formula & space group & system & theory & remark & result & measured \\
\hline
Cr2MoO6 & P42/mnm & - & r2SCAN meta-GGA & - & ρ 5.33 g/cm^3; formation energy with respect to competing phases 15 meV atom⁻¹; E_coh per atom 5.57 eV/atom & - \\
cadmium silicon phosphide & I4̄2d & (110) face & r²SCAN+rVV10 & - & surface energy 0.9 J m-2 & - \\
La₂SeF₄ & R3̄m & - & r2SCAN meta-GGA & - & ρ 6.10 g/cm^3; formation energy with respect to competing phases -16 meV atom⁻¹; E_coh per atom 6.01 eV/atom & - \\
FeK₂C₄O₄ & Fddd & - & r2SCAN meta-GGA & - & ρ 2.23 g/cm^3; formation energy with respect to competing phases 335 meV atom⁻¹; E_coh per atom 5.34 eV/atom & - \\
LiCuSe2 & P21/c & - & HSE06 hybrid DFT & - & calculated energy band gap 1.3 eV & - \\
Bi4Sb2S9 & C2/c & - & r²SCAN+rVV10 & - & ρ 5.46 g/cm^3; formation energy with respect to competing phases 75 meV atom⁻¹; E_coh per atom 3.23 eV/atom & - \\
CoSi₃₁B₁₆P₁₆ & C2 & - & r²SCANh & - & enthalpy of formation -0.2 eV/atom & - \\
zinc-blende ZnTe & - & - & r²SCAN+rVV10 & - & volume 28 Å3/atom & volume = 28.08 Å³/atom (diffraction) \\
HgC3NH10I3 & P21/c & - & r²SCAN+rVV10 & - & bulk modulus B_0 9 GPa & - \\
Cu₄Y₃Si₄ & Immm & (001) face & r2SCAN meta-GGA & - & surface energy 1.7 J m-2 & - \\
AlCd₂AgTe₄ & I4̄2m & O in an interstitial position & the study of a defect (r²SCAN+rVV10, against HSE06's band edges) & - & ΔH_f of the defect at E_F = E_VBM + E_g/2 in its most favorable growth limit 3.05 eV; interstitial formation energy at mid-gap (elemental reference) -1.59 eV & - \\
BaBS3 & P21/c & - & r²SCAN+rVV10 & - & enthalpy of formation -1.2 eV/atom & - \\
X2-scandium oxyorthosilicate & C2/c & - & DD-r²SCANH & - & DD-r²SCANH direct–fundamental gap difference E_g,dir − E_g 0.00 eV & - \\
Nb2RuB2 & P4/mnc & (101) surface & r2SCAN meta-GGA & on (101), with the saddle 0.59 eV below the gas & r2SCAN activation energy for H₂O dissociation from the gas phase 0.00 eV & - \\
InSbSe & C2/m & - & r²SCAN+rVV10 & - & enthalpy of formation -0.3 eV/atom & - \\
Hf₂ScSb & Cmcm & - & r2SCAN meta-GGA & - & ρ 9.47 g/cm^3; formation energy with respect to competing phases -34 meV atom⁻¹; E_coh per atom 5.43 eV/atom; density of states at the Fermi energy 0.76 per eV per atom & - \\